Na2 Se4 Sn1 Zr1 (P2/m) by AM05 => formation energy from the elements -1.06 eV atom⁻¹
tetradymite-type Bi$_{2}$Te$_{2}$Se, applied [11-20]–[1-100] shear of +5.4% by DD-r²SCANH => calculated E$_{gap}$ 0.57 eV; vs lab value: Bi2Te2Se (R-3m): band gap 0.3 eV (n-type)
SrNiSn2Ge (I4mm) by MACE-MPA-0 (machine-learned potential) => K$_{0}$ 58 GPa
Ga1 Pt2 Si1 Zn4 (P-6m2) by HSE06 => density of electronic states g(E) within roughly 0.2 eV on either side of the Fermi level 0.134 states/eV per atom
Mg6 S1 Se2 Te3 (Pm), -2.4% (100) biaxial strain by PBEsol (remark: without LO-TO splitting) => highest optical phonon frequency at Γ 338 1/cm
As1 Cs2 F5 O1 (I4mm) by MACE-MPA-0 (machine-learned potential) => G$_{Hill}$ 4.01 GPa, E$_{VRH}$ 11.05 GPa, stiffness matrix element C11 17.69 GPa, stiffness matrix element C12 12.15 GPa, stiffness matrix element C13 12.63 GPa, stiffness matrix element C33 31.29 GPa
Ru1 W4 (I4/mmm) by rev-vdW-DF2 => mean atomic volume 15.5 Å^3/atom
Hg4 S1 Se7 Zn4 (P1) by r²SCAN => formation energy from the elements -0.55 eV atom⁻¹
Pb2Fe2OS2F2 (I4/mmm) by PBEsol => K$_{0}$ 77 GPa
Cu1 Ge1 Lu1 (P6$_{3}$/mmc) by BEEF-vdW => mean atomic volume 18.5 Å^3/atom
VMnIn2 (F-43m) by r²SCAN+SOC => density of electronic states g(E) within roughly 0.2 eV on either side of the Fermi level 0.945 states/eV per atom, maximum local spin moment 4.056 Bohr magnetons, maximum absolute site-resolved orbital moment m$_{orb}$ 0.044 Bohr magnetons
TiZrPtSe6 (P312) by rVV10 (remark: without LO-TO splitting) => highest optical phonon frequency at Γ 236 1/cm
Cd1 Pb6 S7 (I4/mmm) by LC-ωPBE => mean atomic volume 26.1 Å^3/atom
Al2 As3 Ga1 (I-4m2), +1.2% (110) biaxial strain by r²SCAN => mean atomic volume 23.1 Å^3/atom
trigonal BaSi2 (P-3m1), -2.25% biaxial strain in the (11-20) plane, other dimensions held by r²SCAN (remark: doubtful) => directionally averaged resistivity–mean free path product 23.46 10⁻¹⁶ Ω m²
Cd1 Li2 Se2 Sn1 Te2 (C2) by r²SCAN => mean distance between the tin site and the 4 closest atoms 2.660 angstrom
LuInSe2 (R3m) by HSE06 => calculated E$_{gap}$ 1.06 eV
yttrium bromide (R-3) by HSE06+D3(BJ) => calculated E$_{gap}$ 4.86 eV
Mo3 Nb1 Ta2 (Cmm2) by PBEsol => lowest optical phonon frequency at Γ (imaginary shown as negative) 61.73 1/cm, electron-phonon interaction constant lambda 0.408, mean free path of electrons at room temperature 9.671 nm
Cu4 Zn1 Zr1 (F-43m), at the lattice parameters of ZrAuCu$_{4}$ by AM05 => density of electronic states g(E) within roughly 0.2 eV on either side of the Fermi level 0.280 states/eV per atom
Hf1 Pt1 Se6 Ti1 (P312) by r²SCAN => electron effective mass 1.11 m_0
Cd1 O6 Sn2 Sr1 (R3) by r²SCAN (remark: doubtful) => directional harmonic mean hole mass ⟨1/m$_{h}$*⟩⁻¹ 2.167 m_0
Ga1 In4 N5 (R3m) by r²SCAN => lowest optical phonon frequency at Γ (imaginary shown as negative) 53.80 1/cm, mean κ$_{lat}$ (T = 300 K) 51.76 W/(m K), κ$_{L}$ perpendicular to c at room temperature 57.66 W/(m K), isotopically pure lattice thermal conductivity κ$_{pure}$ at room temperature, averaged over x, y and z 52.54 W/(m K); vs lab value: In0.80Ga0.20N (alloy, P63mc): thermal conductivity 5.3 W/(m K) (film, 723 nm, 295 K, time-domain thermoreflectance), thermal conductivity 5.1 W/(m K) (film, 302 nm, 295 K, time-domain thermoreflectance)
Al2 Pt1 Sr1 Zn1 (I4mm) by r²SCAN-L => mean atomic volume 20.3 Å^3/atom